Benchmark for zabuyelite (Li2CO3) (C2/c)

Band gap
- calculated, PBE: 5.10 eV
- calculated, PBE0: 8.06 eV
- calculated, HSEsol: 7.22 eV
- calculated, mBJ: 7.55 eV
- calculated, GW (G0W0@r2SCAN): 9.59 eV
- calculated, PBEsol: 5.01 eV
- calculated, optB88-vdW: 5.08 eV
- calculated, r2SCAN+D4: 5.83 eV
- calculated, PBE+D3: 5.11 eV
- calculated, B3LYP: 7.49 eV
- calculated, HSE06: 7.20 eV
- calculated, r2SCAN: 5.84 eV
- calculated, PBE+D4: 5.00 eV
- calculated, LDA: 4.99 eV
- lab: 7.5 eV (optical gap, roughly, between 7.1 and 7.6 eV by the onset's assumed shape, at 295 K, by reflection electron energy loss spectroscopy)

Formation energy
- calculated, vdW-DF-cx: -1.96 eV/atom
- calculated, revPBE: -1.808 eV/atom
- calculated, LAK: -2.046 eV/atom
- calculated, RPBE: -1.808 eV/atom
- calculated, HSE06: -1.975 eV/atom
- calculated, PBE: -1.913 eV/atom
- calculated, r2SCAN: -2.024 eV/atom
- calculated, PBE+D3: -1.961 eV/atom
- calculated, rev-vdW-DF2: -2.01 eV/atom
- calculated, r2SCAN+rVV10: -2.05 eV/atom
- calculated, PBE0: -1.981 eV/atom
- calculated, r2SCAN+D4: -2.046 eV/atom
- calculated, vdW-DF3-opt2: -2.035 eV/atom
- calculated, r2SCAN+D3: -2.05 eV/atom
- lab: -1215.9 kJ/mol, or -2.1003 eV/atom (formation enthalpy, 298 K)
- lab: -289.7 kcal/mol, or -2.094 eV/atom (formation enthalpy, 298 K)
- lab: -1200 kJ/mol, or -2.1 eV/atom (formation enthalpy, thermochemical compilation)
- lab: -1215.5 kJ/mol, or -2.0996 eV/atom (formation enthalpy, monoclinic, 298 K)